Computed values

We ran DFT-PBEsol on Li2BiNbO6 [R3] and found that its cell volume per atom is 11.0 A^3/atom.
When ZrTi3Ge4Si4 [C2] is calculated with DFT-PBEsol, the cell volume per atom is 15.2 A^3/atom.
When Nb2Se5 [I4/mmm] is calculated with AM05, the cell volume per atom is 39.5 A^3/atom.
When Sc3InGa2N6 [C2/m] (C2/m configuration, 53% heteroatomic pairs) is calculated with DFT-r2SCAN, the cell volume per atom is 11.0 A^3/atom.
We ran DFT-PBE on Au2CuIn3Sn6 [Cm] and found that its cell volume per atom is 26.5 A^3/atom.
We ran SevenNet-0 (machine-learned potential) on Li2PtC2 [P-3m1] and found that its cell volume per atom is 14.3 A^3/atom.
When TmEuCo12As7 [P-6] is calculated with PBE+U, the cell volume per atom is 13.6 A^3/atom.
We ran DFT-PBE on EuCo2Al9 [P6/mmm] (external pressure of 15 GPa) and found that its cell volume per atom is 15.2 A^3/atom. In the lab, EuCo2Al9 (P6/mmm) at ambient pressure shows a volume of 17.40 Å³/atom (293 K, diffraction).
When Ag3Cu3Sn2 [Pm] (under biaxial strain of -3% in the (001) plane) is calculated with MACE-MPA-0 (machine-learned potential), the cell volume per atom is 16.7 A^3/atom.
We ran MACE-MPA-0+D3(BJ) (machine-learned potential) on CdSn3O4 [P4mm] and found that its cell volume per atom is 17.8 A^3/atom.
When AsAl2BN4 [Cm] (external pressure of 2 GPa) is calculated with PET-OMAD-S (machine-learned potential), the cell volume per atom is 9.3 A^3/atom.
We ran EAM (force field) on Fe4Co3Pd [Cmmm] and found that its cell volume per atom is 11.8 A^3/atom.
When CsNaO8I2 [R-3m] is calculated with SevenNet-l3i5+D3(BJ) (machine-learned potential), the cell volume per atom is 18.6 A^3/atom.
When ZrSnSe4 [P2/m] is calculated with PBE+D3(BJ), the cell volume per atom is 25.2 A^3/atom.
When BiSbTe3 [R3m] (+0.75% uniaxial strain along [11-20]) is calculated with PBE+D3(BJ), the cell volume per atom is 32.6 A^3/atom.
We ran DFT-PBEsol on KLaSn2O6 [P4/mmm] (under biaxial strain of +0.8% in the (001) plane) and found that its cell volume per atom is 13.6 A^3/atom.